LDA gives Mg4ZnO5 [Immm] a bulk elastic modulus of 182 GPa.
HSE06 gives AlAs2B [R3m, no. 160] (in the GaBAs2 lattice) a computed minimum direct band gap of 1.363 eV.
HSE06@PBE predicts that BiGeSb3Te7 [P3m1, no. 156] (remark: doubtful: the step to a band edge, which was taken from another method's bands, may not hold here) has a computed minimum direct band gap of 0.327 eV.
EAM (force field) predicts that Ag3Pd2 [P4/mmm, no. 123] (remark: without LO-TO splitting) has a highest Γ-point phonon frequency of 178 cm-1.
PBE gives CO6SiSr2 [R32, no. 155] ((0001)-plane biaxial strain: +1%) (remark: without LO-TO splitting) a highest Γ-point phonon frequency of 1343 cm-1.
HSE06@PBE predicts that GeO6Si2 [C222, no. 21] has a computed bandgap energy of 6.36 eV.
r²SCAN gives Mo3N4Ti [P2/m, no. 10] a crystallographic density Dx of 8.207 g/cm³, a mean NN distance of 2.150 angstrom, an a-axis lattice constant of 4.935 angstrom, a cell parameter along the b axis of 2.857 angstrom, a cell length c of 5.621 angstrom and an angle between the a and c axes of the conventional cell of 90.14 deg.
PBEsol predicts that ordered Mg0.5Zn0.5O [R3m, no. 160] (pressurized to 4 GPa) (remark: without LO-TO splitting) has a highest Γ-point phonon frequency of 564 cm-1.
r2SCAN+rVV10 predicts that AlB2N3 [Cmcm] has a computed minimum direct band gap of 3.852 eV.
PET-OMat-S (machine-learned potential) predicts that In2GaAlN4 [Cm] (+1% uniaxial strain along [100]) has a strain energy Es of 0.831 meV/atom and a σ_uniaxial (tensile > 0) of 1.962 GPa.
MEAM (force field) predicts that TiN (titanium mononitride) (uniaxial strain ∥ [111]: -1.2%) (remark: without LO-TO splitting) has a highest Γ-point phonon frequency of 481 cm-1.
PBE predicts that a freestanding sheet of Ga2In2SSe3 (biaxial in-plane strain ε = -1.5%) has an electron effective mass m* of 0.23 m0.
PBE predicts that Ti2MnIr [P4/mmm] (remark: doubtful) has a density of states within about 0.2 eV of the Fermi energy of 0.212 states/eV per atom and an average band velocity magnitude at EF of 3.587 10⁵ m/s.
PBEsol gives BaIn6Zr [P4/mmm, no. 123] (+2% [001] uniaxial strain, lateral dimensions fixed) a mean NN distance of 3.201 angstrom, a minimum distance from Ba to its nearest neighbors of 3.280 angstrom and a largest Ba–ligand distance in the first coordination shell of 3.467 angstrom.
PBEsol predicts that NiSi2Zr [P4/mmm, no. 123] (in the TiNiSi2 lattice) has a magnetic moment of 0.00 μ_B/atom.
PBE gives GeSi5 [P3m1] a volume per atom of 20.9 Å3/atom.
LDA (VWN) gives Hf3N5Nb2 [R-3m, no. 166] (pressurized to 12 GPa) a computed bandgap energy of 0.00 eV.
rev-vdW-DF2 predicts that MgSnTe2 [P-6m2, no. 187] (pressurized to 2 GPa) has a ΔV/V0 of -8.204 %.
CHGNet 0.3.0 (machine-learned potential) predicts that Ag2S (silver(I) sulfide) [Pn-3m, no. 224] has a volume per atom of 27.4 Å3/atom. When Ag2S (P21/c) is measured, the volume is 18.90 Å³/atom (diffraction).
SCAN predicts that rhombohedral Sb [R-3m] (remark: doubtful) has a density of states within about 0.2 eV of the Fermi energy of 0.071 states/eV per atom.
LDA gives ordered ZnS0.5Se0.5 [P3m1, no. 156] ((0001)-plane biaxial strain: -0.75%) a low-frequency dielectric constant of 9.1.
PBE gives Al3GaIn2N6 [P3m1, no. 156] a volume per atom of 12.6 Å3/atom.
PBEsol predicts that Ti2Au3In3 [Amm2] (at 3 GPa) has an a-axis lattice constant of 4.693 angstrom, a cell parameter along the b axis of 6.050 angstrom, a cell length c of 10.06 angstrom, a crystallographic density Dx of 11.99 g/cm³, a mean NN distance of 2.828 angstrom and a minimum distance from In to its nearest neighbors of 2.854 angstrom.
PBE+U predicts that Co3F7Li3O [Cm, no. 8] has a magnetic moment of 0.21 μ_B/atom.